At the Stillinger-Weber (force field) level, HgTe [F-43m] shows a volume of 33.7 Å³ per atom. As measured, it has a volume of 33.70 Å³/atom (diffraction).